First-principles data

At the PBEsol level, CuCoS2 (space group R-3m) shows a bulk modulus B of 117 GPa.
At the SevenNet-l3i5 (machine-learned potential) level, Mg5Ga4Al4 (space group I4/m) shows a bulk modulus B of 50 GPa.
According to MACE-MPA-0 (machine-learned potential), Ti3Ru3IrPt2Sn3 (space group Imm2) has a bulk modulus B of 201 GPa.
At the PBEsol level, Sr4Ag (space group Fmmm) shows a bulk modulus B of 17 GPa.
At the HSE06 level, MnNb2Ge (space group Ama2) (remark: doubtful: a missing or small moment may come from starting with too little spin, or none) shows a bulk modulus B of 209 GPa.
At the r2SCAN level, Zn4SeS3 (space group Cm) shows a bulk modulus B of 76 GPa.
At the MACE-MPA-0 (machine-learned potential) level, Pd2AsSe (space group P21/c) shows a bulk modulus B of 83 GPa.
According to PET-OMAD-S (machine-learned potential), Zn4P2Sb3As3 (space group P1) has a bulk modulus B of 59 GPa.
At the PET-OMAD-S (machine-learned potential) level, Mg3Y3Pt2Al (space group P-62m) shows a bulk modulus B of 73 GPa.
According to r2SCAN, Ti3Fe5RuSi3 (space group Imm2) has a bulk modulus B of 252 GPa.
According to PBEsol, Hf5Fe4Cu (space group P4/mmm) has a bulk modulus B of 176 GPa.
According to PBEsol, W2Ir3RhAl2 (space group I4mm) has a bulk modulus B of 290 GPa.
At the PBEsol level, NbAuAl (space group I4mm) shows a bulk modulus B of 170 GPa.
According to MACE-MPA-0+D3(BJ) (machine-learned potential), Ba2PbSc4O9 (space group R-3m) has a bulk modulus B of 131 GPa.
According to PBE0, nadorite (PbSbO2Cl) has a bulk modulus B of 53 GPa.
According to MACE-MPA-0 (machine-learned potential), MnFe6Ge6 (space group P6/mmm) has a bulk modulus B of 123 GPa.
At the HISS+SOC level, In6Al2PtO8 (space group Fm-3m) shows a bulk modulus B of 161 GPa.
According to PBEsol, Ru3Rh3Co2 (space group R-3m) has a bulk modulus B of 285 GPa.
According to PET-OMat-S (machine-learned potential), Mg4Ce2PtCu (space group Amm2) has a bulk modulus B of 63 GPa.
At the PET-OMat-S (machine-learned potential) level, YCuP (space group P-6m2) shows a bulk modulus B of 104 GPa.
At the AFQMC level, cubic cadmium sulphide (space group F-43m) shows a bulk modulus B of 66 GPa. Experiment gives CdS (P63mc) a bulk modulus of 62 GPa.
According to PET-OMAD-S (machine-learned potential), Ru4SbAs3S4 (space group P1) has a bulk modulus B of 150 GPa.
According to PBEsol, Y2GaSnGe (space group Cm) has a bulk modulus B of 75 GPa.
According to r2SCAN, CuAuIn4 (space group I422) has a bulk modulus B of 74 GPa.
At the MACE-MPA-0 (machine-learned potential) level, Zr6AlGaN2 (space group Amm2) shows a bulk modulus B of 141 GPa.
According to r2SCAN, Au4Ag3In2 (space group C2/m) has a bulk modulus B of 112 GPa.
At the PBEsol level, PbCdSn2Te2Se2 (space group Pmmm) shows a bulk modulus B of 53 GPa.
According to PET-OMat-S (machine-learned potential), MgCd2HgSe4 (space group I-42m) has a bulk modulus B of 44 GPa.
At the PBEsol level, BeZnTe2 (space group Cm) shows a bulk modulus B of 55 GPa.
At the PBEsol level, CsYMnBr6 (space group P312) shows a bulk modulus B of 13 GPa.
At the HSE06 level, palladium monosilicide (PdSi) (space group P4/nmm) shows a bulk modulus B of 170 GPa.
At the PET-OMAD-S (machine-learned potential) level, CaRh3Ge2 (space group P6/mmm) shows a bulk modulus B of 145 GPa.